Simulation summary

Calculations on Ti2SiGe (P2/m) (+3% biaxial strain in the (001) plane) with PBE (remark: without LO-TO splitting) yield a maximum zone-center phonon frequency (no LO-TO splitting) of 310 cm-1.
In the lab, unstrained SiC (P3m1) shows a volume of 10.35 Å³/atom (diffraction). With MACE-MPA-0 (machine-learned potential), we obtain for 14H-SiC (under biaxial strain of -0.8% in the (0001) plane) an average volume per atom of 10.4 A^3/atom.
Calculations on B2 AlRh (Pm-3m, #221) with SCAN (remark: doubtful) yield an electronic DOS in a window of about ±0.2 eV centered on the Fermi energy of 0.221 states/eV per atom and a Fermi velocity averaged over the Fermi surface of 6.153 10⁵ m/s.
In the lab, Ni2In (P63/mmc) shows a volume of 12.97 Å³/atom (diffraction). With PBEsol, we obtain for hexagonal Ni2In (P63/mmc) an average volume per atom of 13.5 A^3/atom.
With vdW-DF-cx, we obtain for monoclinic TiNiP2S6 (C2, #5) a heat of formation of -0.62 eV atom⁻¹.
With LDA, we obtain for RuNi2Al6 (P-3m1) an average volume per atom of 15.1 A^3/atom.
Calculations on A15 Ta3Ge (Pm-3n) with PBE yield an electronic DOS in a window of about ±0.2 eV centered on the Fermi energy of 1.120 states/eV per atom.
Experiment gives AlCu (body-centered orthorhombic) a density of 5.13 g/cm³. Calculations on AlCu (P-6m2) with LDA yield a D_calc of 5.867 g/cm3, a nearest-neighbor distance averaged over all atoms of 2.534 Å, a unit-cell edge length a of 2.731 Å, a c of 3.968 Å and an avg. NN distance at the Al site (12 neighbors) of 2.632 Å.
Calculations on orthorhombic Ge2NF (Pmn2_1, #31) with PBE yield a calculated smallest direct gap of 0.799 eV.
With optB86b-vdW, we obtain for TaNbCN (P3m1) (-3.6% biaxial strain in the (10-10) plane) an average volume per atom of 13.3 A^3/atom.
With PET-OMAD-S (machine-learned potential), we obtain for tetragonal Hf3ZrO8 (I-42m, #121) (under biaxial strain of +2.4% in the (100) plane) an energy relative to the unstrained structure of 14.63 meV atom⁻¹ and a mean biaxial stress (tension positive) of 8.371 GPa.
In experiments on unstrained LaAlO3 (R-3c), the volume is 11.05 Å³/atom (diffraction). With vdW-DF, we obtain for rhombohedral perovskite LaAlO3 (uniaxial strain ε = +3% along [0001]) an average volume per atom of 11.8 A^3/atom.
Calculations on tetragonal CdHgSe2 (P-4m2, #115) (under biaxial strain of +1% in the (001) plane) with Stillinger-Weber (force field) yield an energy relative to the unstrained structure of 1.327 meV atom⁻¹ and a mean biaxial stress (tension positive) of 0.753 GPa.
With PBEsol, we obtain for hexagonal Na6PBi (P-6m2, #187) (under biaxial strain of +2.25% in the (0001) plane) a minimum optical phonon frequency ω_min at the Γ point (imaginary modes negative) of 49.85 cm-1.
With PET-OMat-S (machine-learned potential), we obtain for hexagonal Co2PdNiAs2 (P-62m, #189) a heat of formation of -0.10 eV atom⁻¹.
Calculations on rhombohedral AuInSTe (R3m, #160) with LDA yield a heat of formation of -0.16 eV atom⁻¹.
With GFN1-xTB (tight binding), we obtain for Si8C7Ge (P3m1) (at 4 GPa) an electronic DOS in a window of about ±0.4 eV centered on the Fermi energy of 0.136 states/eV per atom.
Calculations on Ga4PAs2Sb (Pm) with PBE yield a bulk modulus B of 54 GPa.
Calculations on rhombohedral CuAlTe2 (R3m, #160) with PET-MAD-S 1.6 (machine-learned potential) yield a heat of formation of -0.37 eV atom⁻¹.
With PBE, we obtain for orthorhombic NbWO5 (Amm2, #38) (under biaxial strain of +2.4% in the (001) plane) an average volume per atom of 14.2 A^3/atom.
Calculations on α-LiFeO2-type LiInO2 (under biaxial strain of -3% in the (001) plane) with PBEsol yield a harmonic average of the effective mass of holes over crystal directions of 0.907 mₑ, an energy relative to the unstrained structure of 14.37 meV atom⁻¹ and a mean biaxial stress (tension positive) of -6.824 GPa.
When Fe2NiSi (inverse Heusler, Hg2CuTi type, F-43m) at ambient pressure is measured, the saturation moment per atom is 1.025 μB (SQUID magnetometry). Calculations on inverse Heusler Fe2NiSi (at a pressure of 10 GPa) with LDA yield a net magnetic moment μ of 0.98 μB per atom.
Calculations on trigonal TiSn3S7Se (P3m1, #156) with HSE03 yield a calculated smallest direct gap of 0.708 eV.
With mBJ, we obtain for tetragonal LiBiTi2O6 (P4/mmm, #123) (remark: doubtful) a harmonic average of the effective mass of holes over crystal directions of 1.671 mₑ.